DFT results

* CuNaO4 (Amm2, No. 38): PBEsol average volume per atom 11.1 Å^3/atom
* SrZnSeTe (R3m): PET-OMat-S (machine-learned potential) elastic tensor component C11 -323.1 GPa, elastic tensor component C12 416.6 GPa, elastic tensor component C13 25.53 GPa, elastic tensor component C33 67.13 GPa, elastic tensor component C44 -181.8 GPa
* InGaZnO4 (R3m), -1.2% biaxial strain in the (0001) plane: PBE average volume per atom 12.2 Å^3/atom
* ZrBaS3 (P6_3/mmc, No. 194): PBE ΔH_f -1.80 eV/atom
* ordered Ti0.5Zr0.5S2 (P-6m2, No. 187): PBE+D3(BJ) (remark: doubtful) electronic density of states near the Fermi level (within about 0.2 eV) 0.299 states/eV per atom
* ordered Ta0.5Nb0.5N (Pmm2, No. 25): PBEsol unit-cell edge length a 2.865 Å, cell parameter along the b axis 2.931 Å, c 5.074 Å, density 11.76 g/cm^3, average nearest-neighbor distance 2.209 Å, shortest center-to-vertex distance in the Ta coordination polyhedron 2.201 Å
* TiSi3O8 (R3m, No. 160), shear strain of +1.12% between the [0001] and [1-100] directions: MACE-MPA-0 (machine-learned potential) strain energy E_s -4.422 meV per atom, shear stress σ_s 0.471 GPa
* LiO4Cl (Cmcm, No. 63): PBE calculated direct band gap 6.149 eV
* MnPdPtCo (Pmmm, No. 47), under uniaxial strain of -2.4% in the [010] direction, other dimensions fixed: PBE magnetic moment 0.00 μ_B/atom
* B4 ZnO: PBE (remark: doubtful) average ε_∞ 5.637; vs measured: electronic permittivity = 3.72 (2H)
* Hf2TiNb2N5 (Immm), +2.25% biaxial strain in the (010) plane, other dimensions held: PBEsol average nearest-neighbor distance 2.198 Å, shortest center-to-vertex distance in the Ti coordination polyhedron 2.196 Å, maximum first-shell bond length around titanium 2.198 Å
* KSrVO4 (Pnma): rSCAN hole eff. mass (directional harmonic avg.) 2.300 m₀
* Bi6Se2Te7 (C2/m, No. 12): rev-vdW-DF2 hole eff. mass (directional harmonic avg.) 0.114 m₀
* Cu4NbTi (Amm2, No. 38), (001) plane strained biaxially by -0.5%: r2SCAN electronic density of states near the Fermi level (within about 0.2 eV) 0.527 states/eV per atom, strain energy E_s 0.535 meV per atom, average in-plane stress (σ_xx + σ_yy)/2 (tensile > 0) -1.061 GPa
* Ag3Pd3AuSb (Pmmm): PBEsol electronic density of states near the Fermi level (within about 0.2 eV) 0.336 states/eV per atom
* PdEuGe2 (Immm, No. 71): PBE+U magnetic moment 1.77 μ_B/atom
* zinc-blende GaSb (F-43m, No. 216), (001) plane strained biaxially by +1%: SevenNet-l3i5 (machine-learned potential) (remark: without LO-TO splitting) maximum zone-center phonon frequency (no LO-TO splitting) 173 1/cm; vs measured: GaSb (F-43m): highest zone-centre phonon = 226 cm⁻¹ (by Raman scattering, on a bulk sample)
* SnHf3O8 (Immm): HSE06@PBE calculated energy gap 4.56 eV
* NbTaO5 (Cmcm, No. 63): HSE06@PBE calculated direct band gap 3.146 eV
* Mo3NbSe8 (Pmm2, No. 25), under uniaxial strain of +1.5% in the [001] direction: r²SCAN+D3(BJ) electronic density of states near the Fermi level (within about 0.4 eV) 0.254 states/eV per atom, strain energy E_s 2.204 meV per atom, applied uniaxial stress (σ > 0 for tension) 2.375 GPa
* ordered MoS0.25Se1.75 (Pm, No. 6), under uniaxial strain of -1.2% in the [100] direction: rVV10 hole eff. mass (directional harmonic avg.) 0.945 m₀
* WZrO5 (I4mm, No. 107): PBEsol ΔH_f -2.56 eV/atom
* CuScOS (Pmm2, No. 25): MACE-MPA-0 (machine-learned potential) average volume per atom 14.7 Å^3/atom
* ordered Sc0.5Ga0.5BN2 (P-42m, No. 111): PBE hole eff. mass (directional harmonic avg.) 1.242 m₀